At the r2SCAN+rVV10 level, Rb2HgCl4 (space group I4/mmm) shows a volume of 32 Å³/atom. According to r2SCAN+U, LiFe3O4 (space group P-1) has a volume of 10 Å³/atom. At the r2SCAN+rVV10 level, KNa2BiF6 (space group Pc) shows a volume of 13 Å³/atom. At the r²SCAN level, EuCu3Fe4O12 (space group Im-3) shows a volume of 10 Å³/atom. Experiment gives it a volume of 10.02 Å³/atom (100 K, diffraction). At the r2SCAN+rVV10 level, TlF (space group Pbcm) shows a volume of 20 Å³/atom. In the lab, it shows a volume of 21.68 Å³/atom (diffraction). At the r2SCAN+D4 level, P4O4S6 (space group P-42_1c) shows a volume of 20 Å³/atom. According to r²SCAN, Ba3Pd2O5 (space group Immm) has a volume of 17 Å³/atom. According to r2SCAN+rVV10, Hg5SCl4 (space group P-1) has a volume of 26 Å³/atom. According to r²SCAN, Ta2H (space group R3) has a volume of 13 Å³/atom. At the r²SCAN level, NaEuBO3 (space group C2/m) shows a volume of 12 Å³/atom. At the r²SCAN level, Li2B2O3F2 (space group Ccc2) shows a volume of 9 Å³/atom. At the r2SCAN+U level, Fe2OF4 (space group Cc) shows a volume of 11 Å³/atom. According to PBE+U, γ-Fe2SiO4 has a volume of 10 Å³/atom. In the lab, it shows a volume of 9.98 Å³/atom (296 K, diffraction). According to r2SCAN+rVV10, EuH2 (space group Pnma) has a volume of 13 Å³/atom. Experimentally, it has a volume of 14.20 Å³/atom (diffraction). According to r²SCAN, MgPt2Ga (space group P4/mmm) has a volume of 15 Å³/atom. According to r²SCAN, Na7Re2N7 (space group R3) (no spin) has a volume of 19 Å³/atom. At the r²SCAN level, LiBeBN2 (space group Cccm) shows a volume of 10 Å³/atom. According to r²SCAN, Mg2AlSi2N5 (space group P1) has a volume of 11 Å³/atom. According to r²SCAN, LiScZrO4 (space group P2/c) has a volume of 12 Å³/atom. At the PBE level, LiUIr2 (space group Fm-3m) shows a volume of 17 Å³/atom. According to r2SCAN+rVV10, NaB3O5 (space group C222_1) (spin-paired calculation) has a volume of 9 Å³/atom. Measurements on NaB3O5 (P21/c) find a volume of 11.12 Å³/atom (diffraction). According to PBE, NaCoCrF6 (space group R3) has a volume of 13 Å³/atom. According to r²SCAN, La2Ir5B4 (space group Fmmm) has a volume of 14 Å³/atom. At the r2SCAN+rVV10 level, Cr2CF2 (space group P-3m1) shows a volume of 11 Å³/atom. According to r²SCAN, Th2Co2AlC (space group Immm) has a volume of 18 Å³/atom. According to r2SCAN+U, Co2F7 (space group P1) has a volume of 12 Å³/atom. At the r²SCAN level, LaBC5 (space group I-4m2) shows a volume of 9 Å³/atom. According to r2SCAN+rVV10, ThIrC6 (space group P6/mmm) has a volume of 12 Å³/atom. At the r²SCAN level, Li2CoAlS4 (space group P2/c) shows a volume of 15 Å³/atom. At the r²SCAN level, CaScIr4B4 (space group F222) shows a volume of 14 Å³/atom. According to r²SCAN, Li5Cu3Re8O32 (space group P2) has a volume of 25 Å³/atom. According to r²SCAN, Li2Sn (space group P-3m1) has a volume of 19 Å³/atom.